Calculated properties

crystal	symmetry	case	theory	result	observed
palmierite-type V<sub>2</sub>Sr<sub>3</sub>O<sub>8</sub>	-	-	HSE06	volume 14 Å³ per atom	volume = 14.10 Å³/atom (diffraction)
C15 Mg<sub>2</sub>La(331) surface	#227	-	r2SCAN	surface energy 0.9 J/m²	-
SnZn<sub>2</sub>BeP<sub>2</sub>Te<sub>2</sub>	#115	-	r²SCAN+rVV10	density 5.05 g/cm³; energy above competing phases 48 meV/atom; cohesive energy 3.22 eV/atom	-
BiScCl6	R3	-	r2SCAN	volume 30 Å³ per atom	-
NaSc3O3N	Pm-3m	-	r2SCAN	width of the clear window above the lowest plasmon 1.88 eV; width of the hyperbolic range of photon energy 0.00 eV; chroma C* 66; lightness L* 50; redness a* 46; yellowness b* 48	-
CsRbHfWB2O9	P21	-	r2SCAN	static dielectric constant 8	-
SnCa<sub>3</sub>O<sub>2</sub>	#194	-	r2SCAN	magnetic moment 0.0 μB per atom	-
Ta<sub>2</sub>TiCa<sub>2</sub>N<sub>5</sub>	#160	-	r2SCAN	least plasma energy over polarisations 1.41 eV; ratio of the second-greatest to the greatest of the three principal plasma energies 1; share of sunlight that a flat surface absorbs 46 %; transmittance of daylight through a film 200 nm thick 1 %; plasmonic quality −ε1/ε2 at 555 nm 0.42; reflectance at 555 nm 41 %	-
KBa11Ru4H24O3F	P4/m	-	r2SCAN	volume 15 Å³ per atom	-
Ra<sub>3</sub>SiO	#62	-	r2SCAN	static dielectric constant 34	-
W2Se3S	P3m1	-	HSE06	calculated band gap 1.4 eV	-
CrNi<sub>6</sub>O<sub>8</sub>	#65	-	r²SCAN+U+rVV10	formation energy -1.4 eV per atom	-
TaFeAs	F-43m	-	r2SCAN	density 11.43 g/cm³; energy above competing phases 53 meV/atom; cohesive energy 5.53 eV/atom	-
Mg<sub>6</sub>P<sub>3</sub>N	#206	-	r2SCAN	shear modulus 41 GPa; Young's modulus 102 GPa	-
TiMgB<sub>4</sub>	#191	-	isotropic Eliashberg theory in r²SCAN	superconducting temperature by isotropic Eliashberg theory in r2SCAN 0.3 K	-
GaKSi<sub>7</sub>Te<sub>12</sub>	#1	temperature: 300, mass of: K, mass: 133.0	Boltzmann equation in r²SCAN, with K's mass set to 133	share of the lattice thermal conductivity that is tunnelling between modes at 300 K by the Boltzmann equation in r2SCAN, with one element's mass changed 33.46 %; share of the heat-carrying phonons' scattering that is by four-phonon collisions at 300 K by the Boltzmann equation in r2SCAN, with one element's mass changed 24.3 %; free path beyond which half of the heat is carried at 300 K by the Boltzmann equation in r2SCAN, with one element's mass changed 14.9 nm; lattice thermal conductivity along a at 300 K by the Boltzmann equation in r2SCAN, with one element's mass changed 0.24 W/(m K); lattice thermal conductivity along b at 300 K by the Boltzmann equation in r2SCAN, with one element's mass changed 0.26 W/(m K); lattice thermal conductivity along c at 300 K by the Boltzmann equation in r2SCAN, with one element's mass changed 0.23 W/(m K)	-
Ru<sub>3</sub>ReSi<sub>4</sub>	#229	-	r2SCAN	phonon-limited resistivity at 300 K along the best direction in r2SCAN 12.22 μΩ cm; ratio of the highest to the lowest resistivity by direction in r2SCAN 1.00; phonon-limited resistivity at 77 K by Ziman's formula in r2SCAN 2.02 μΩ cm; rise of the phonon-limited resistivity with temperature at 300 K in r2SCAN 0.367 % per K; Drude lifetime of the electrons at 300 K in r2SCAN 10.9 fs; plasma energy in r2SCAN 6.05 eV	-
Al<sub>2</sub>Fe<sub>2</sub>Mn<sub>2</sub>Si<sub>5</sub>	#116	-	r2SCAN	formation energy -0.2 eV per atom	-
ZrW2N4	P-3m1	-	r2SCAN	shear modulus 41 GPa; Young's modulus 108 GPa	-
V<sub>2</sub>BaLiSi<sub>4</sub>O<sub>12</sub>	#12	-	r²SCAN+U	shear modulus 55 GPa; Young's modulus 143 GPa	-
Ti<sub>2</sub>PbO<sub>6</sub>	#12	-	HSE06	calculated least direct gap 2.58 eV; calculated band gap with spin-orbit coupling 2.29 eV	-
WTiO<sub>5</sub>	#85	-	r²SCAN+U	volume 13 Å³ per atom	-
LaCaLi<sub>5</sub>Te<sub>2</sub>	#129	-	r2SCAN	formation energy -0.8 eV per atom	-
Rb6O	C2/m	-	optB86b-vdW	density 2.09 g/cm³; energy above competing phases 25 meV/atom; states at Fermi level 0.57 per eV per atom	-